Computed values

Q: What does r2SCAN+rVV10 give for the (010) surface of Ra2GeS4 in Pnma?
A: The E_surf is 0.50 J m⁻².

Q: What does r2SCAN meta-GGA give for Nd2MnGa6 in No. 225?
A: The shear modulus is 48 GPa and the modulus of elasticity is 119 GPa.

Q: What does HSE06 hybrid DFT give for Pb4Bi2Te7 in No. 166?
A: The computed band-gap energy is 1.06 eV.

Task: estimate the r2SCAN+rVV10 result for Pd2PbBi in No. 8.
Answer: V/N 20.8 Å³/atom

Q: What does r2SCAN meta-GGA give for the (001) surface of KCuHfS3 in Cmcm?
A: The E_surf is 0.53 J m⁻².

Task: estimate the r2SCAN meta-GGA result for Ni3FeS4 in No. 12.
Answer: net magnetization 0.25 μ_B/atom

Task: estimate the derived from the RPA on the volume (on r2SCAN's orbitals) result for Mo2TeSe3 in No. 156.
Answer: theoretical density from the RPA equilibrium volume 7.10 g cm⁻³

Q: What does r2SCAN meta-GGA give for Ca10Si3O12(SO4)3F2 in No. 174?
A: The E_f is -2.98 eV atom⁻¹.

Q: What does HSE06, with r2SCAN's spin-orbit correction give for Zn5Se4S in No. 160?
A: The computed energy gap of the cell's light-absorbing material is 2.43 eV.
When ZnS0.2Se0.8 (P63mc) is measured, the band gap is 2.84 eV (nanostructure, UV-vis absorption edge).

Q: What does r2SCAN meta-GGA give for Au2RhIn in P4/mmm?
A: The density is 14.77 g cm⁻³, the decomposition energy (negative if stable) is 111 meV/atom, the cohesive energy is 3.82 eV atom⁻¹ and the electronic DOS g(EF) is 0.43 per eV per atom.

Task: estimate the optB86b-vdW result for Sb3Se4 in No. 12.
Answer: net magnetization 0.00 μ_B/atom

Q: What does r2SCAN meta-GGA give for rocksalt titanium nitride in No. 225?
A: The incompressibility is 297 GPa.
As measured, it has a bulk modulus of 318 GPa (rock-salt).

Q: What does r2SCAN+rVV10 give for wurtz-stannite AgCd2GaS4?
A: The computed band-gap energy is 1.56 eV.
As measured, it has a band gap of 2.15 eV (300 K).

Task: estimate the r2SCAN+U result for CoSeO4·5H2O in No. 2.
Answer: V/N 9.0 Å³/atom

Task: estimate the r2SCAN meta-GGA result for TlBa2CuHgO5 in No. 107.
Answer: V/N 17.6 Å³/atom

Task: estimate the r2SCAN meta-GGA result for FeCo2Al8 in No. 71.
Answer: density 4.33 g cm⁻³, decomposition energy (negative if stable) 61 meV/atom, cohesive energy 4.18 eV atom⁻¹ and electronic DOS g(EF) 0.19 per eV per atom

Task: estimate the diffusion Monte Carlo on cohesion (with LDA's fixed nodes, against r2SCAN) result for Ca2Si5N8 in No. 9.
Answer: DMC correction to the cohesive energy 0.01 eV atom⁻¹

Task: estimate the HSE06 hybrid DFT result for Ti2Sn3O10 in No. 113.
Answer: computed minimum vertical gap between the valence and conduction bands 3.46 eV, density 5.98 g cm⁻³ and decomposition energy (negative if stable) 31 meV/atom

Q: What does r2SCAN meta-GGA give for ZnRuO4 in No. 65?
A: The density is 6.04 g cm⁻³, the decomposition energy (negative if stable) is 78 meV/atom, the cohesive energy is 4.28 eV atom⁻¹ and the electronic DOS g(EF) is 0.14 per eV per atom.

Task: estimate the r2SCAN meta-GGA result for MnFe2Co in No. 225.
Answer: density 7.76 g cm⁻³, decomposition energy (negative if stable) 195 meV/atom, cohesive energy 4.28 eV atom⁻¹ and electronic DOS g(EF) 0.93 per eV per atom

Q: What does r2SCAN meta-GGA give for BaAl2Sb2O7 in No. 155?
A: The shear modulus is 25 GPa and the modulus of elasticity is 65 GPa.

Q: What does r2SCAN meta-GGA give for CePd2Al2 in No. 129?
A: The V/N is 19.3 Å³/atom.
Experiment gives it a volume of 19.09 Å³/atom (293 K, diffraction).

Task: estimate the r2SCAN+rVV10 result for Al5O6(BO3) in Cmc21.
Answer: shear modulus 84 GPa and modulus of elasticity 218 GPa
Measurements on it find a shear modulus of 85 GPa (ceramic, 99% dense) and a Young's modulus of 214 GPa (ceramic, 99% dense).

Q: What does r2SCAN meta-GGA give for Ba2V3O9 in No. 4?
A: The density is 4.54 g cm⁻³, the decomposition energy (negative if stable) is 3 meV/atom and the cohesive energy is 6.08 eV atom⁻¹.

Task: estimate the r2SCAN meta-GGA result for tetragonal MgTi2O4.
Answer: max. atomic moment 0.65 μ_B, μ0M 0.00 T and energy of the lowest non-ferromagnetic order relative to the ferromagnetic state -12 meV per magnetic atom

Task: estimate the r2SCAN+rVV10 result for a rhombohedral BiAlO3(0001) slab in No. 161.
Answer: E_surf 1.49 J m⁻²

Task: estimate the r2SCAN meta-GGA result for HfZr4N5 in No. 87.
Answer: E_f -1.93 eV atom⁻¹

Task: estimate the r2SCAN+rVV10 result for CoC5H5O4NS·3H2O in No. 4.
Answer: incompressibility 27 GPa

Q: What does r2SCAN meta-GGA give for Co8Cu in No. 139?
A: The max. atomic moment is 1.95 μ_B, the μ0M is 1.75 T, the abs(P(EF)) is 60 % and the energy of the lowest non-ferromagnetic order relative to the ferromagnetic state is 225 meV per magnetic atom.

Q: What does r2SCAN meta-GGA give for ScBC in No. 194?
A: The shear modulus is 225 GPa and the modulus of elasticity is 510 GPa.

Q: What does DFT (PBEsol) give for ScNi2Ge3 in No. 139?
A: The shear modulus is 54 GPa and the modulus of elasticity is 142 GPa.

Task: estimate the HSE06 hybrid DFT result for La3CuSnSe7 in P63.
Answer: net magnetization 0.00 μ_B/atom